Computed values

Li4BaCa2Si2N6 (No. 12) was studied in r²SCAN+U ΔSCF, scaled to measurement, where its estimated energy of the first Ce³⁺ 4f–5d absorption band equals 2.24 eV.
Ni11V8O32 (P-1) was studied in r²SCAN+U, where its computed VBM–CBM gap equals 0.00 eV.
Within r²SCAN, Cd2O(SO4) (No. 15) is found to have a computed smallest valence-to-conduction band separation at the same k-point of 1.67 eV.
Within r²SCAN, Pt10Au3Zn3 (Pmma) is found to have a heat of formation of -0.26 eV atom⁻¹.
Ta2Ag2Al2C (tantalum silver aluminum carbide) (No. 166) was studied in r²SCAN, where its V/N equals 15.5 Å3/atom.
Within r²SCAN+rVV10, AcCuSb2 (actinium copper antimonide) (No. 129) is found to have a heat of formation of -0.81 eV atom⁻¹.
Pt2ZnAl (P4/mmm) was studied in r²SCAN+rVV10, where its ρ equals 14.22 g/cc, its energy above the lowest-energy combination of other phases equals 39 meV per atom, its atomization energy per atom equals 5.25 eV atom⁻¹ and its N(E_F) equals 0.21 per eV per atom.
Within r²SCAN+rVV10, CsLu2CuTeSe3 (No. 36) is found to have a heat of formation of -1.53 eV atom⁻¹.
CsTa3O6 (cesium tantalum oxide) (No. 193) was studied in r²SCAN, where its net magnetic moment μ equals 0.00 μB/atom.
Zr3Ge2O10 (No. 88) was studied in HSE06, where its computed smallest valence-to-conduction band separation at the same k-point equals 5.65 eV.
The (3-2-12) face of KBa6CaBi3Te3 (No. 146) was studied in r²SCAN+rVV10, where its γ_surf equals 0.58 J/m2.
Within r²SCAN, the (13-1) face of TiTaGeSi3 (No. 5) (remark: on the TaGeSi side of (13−1), next to Si and Ta, at a higher saddle than the lowest, with the bond at 1.24 Å) is found to have a r2SCAN transition-state energy for N2 dissociation of 0.60 eV.
Within PBEsol, WRuPd (R-3m) is found to have a shear modulus G of 121 GPa and a Young's modulus (Y) of 317 GPa.
Within vdW-DF-cx, Pd2ZrTe4 (P3m1) is found to have a net magnetic moment μ of 0.00 μB/atom.
Within r²SCAN+rVV10, ordered Sn0.5Ge0.5As (No. 12) is found to have a shear modulus G of 23 GPa and a Young's modulus (Y) of 57 GPa.
Within r²SCAN, AlV2O4 (aluminum vanadium oxide) (No. 11) is found to have a V/N of 10.2 Å3/atom. Experiment gives AlV2O4 (Fd-3m) a volume of 9.82 Å³/atom (diffraction).
Within r²SCAN, RbAg2NbS4 (rubidium silver niobium sulfide) (No. 23) is found to have a computed smallest valence-to-conduction band separation at the same k-point of 0.70 eV.
MgScInSe4 (magnesium scandium indium selenide) (No. 74) was studied in DD-r²SCANH with spin-orbit coupling, where its computed VBM–CBM gap equals 1.91 eV.
Within r²SCAN, Hf2Pd4Pt9 (Cmmm) is found to have a heat of formation of -0.63 eV atom⁻¹.
Al8C3N4 (R-3m) (no spin) was studied in r²SCAN, where its V/N equals 10.9 Å3/atom. When Al8C3N4 (R3m) is measured, the volume is 10.93 Å³/atom (diffraction).
Within r²SCAN, the (100) face of ZnBeSi2N4 (No. 7) is found to have a γ_surf of 2.31 J/m2.
Mg3Ga2W4O18 (magnesium gallium tungsten oxide) (No. 150) (ISPIN = 1) was studied in r²SCAN, where its computed smallest valence-to-conduction band separation at the same k-point equals 2.85 eV.
Within r²SCAN+U, AgVO4 (silver vanadium oxide) (No. 15) is found to have a heat of formation of -1.32 eV atom⁻¹.
Within r²SCAN, the (100) face of Ba2Sr2Hf3Nb4O15 (No. 14) (a different cut) is found to have a γ_surf of 1.22 J/m2.
Within HSE06, LaF3 (lanthanum fluoride) (No. 62) is found to have a computed VBM–CBM gap of 9.75 eV. Measurements on LaF3 (P-3c1) find a band gap of 10.0 eV (approximate).
Within r²SCAN, CsBa11Th4Au24Zn8 (No. 183) is found to have a surface energy of the most stable facet and termination of 0.38 J/m2 and a Φ (lowest-energy face, lowest-energy termination) of 2.13 eV.
Ta3V2BeSi3 (tantalum vanadium beryllium silicide) (No. 193) was studied in LDA, where its net magnetic moment μ equals 0.00 μB/atom.
In2O3 (indium oxide) (No. 60) was studied in HSE06, where its computed smallest valence-to-conduction band separation at the same k-point equals 2.53 eV, its computed band gap in the presence of spin-orbit coupling equals 2.53 eV, its ρ equals 7.52 g/cc and its energy above the lowest-energy combination of other phases equals 51 meV per atom. In the lab, In2O3 (Ia-3) shows a band gap of 2.8 eV (indirect). In the lab, In2O3 (bcc, Ia-3) shows a density of 7.18 g/cm³. In the lab, In2O3 (cubic bixbyite, Ia-3) shows a band gap of 2.7 eV (single crystal, photoemission).
Within r²SCAN, AgAsO3 (No. 227) is found to have a heat of formation of -0.92 eV atom⁻¹.
Within rev-vdW-DF2, BiSI (No. 164) is found to have a net magnetic moment μ of 0.00 μB/atom.
Within r²SCAN+U, CuTa16Mo7O48 (P1) is found to have a computed VBM–CBM gap of 0.39 eV.
Within an estimate of Ce³⁺'s light (r²SCAN+U ΔSCF and a learned potential's force constants, scaled to measurement), BaSrSF2 (No. 156) is found to have an estimated E_em (Ce³⁺, 5d→4f) of 3.21 eV.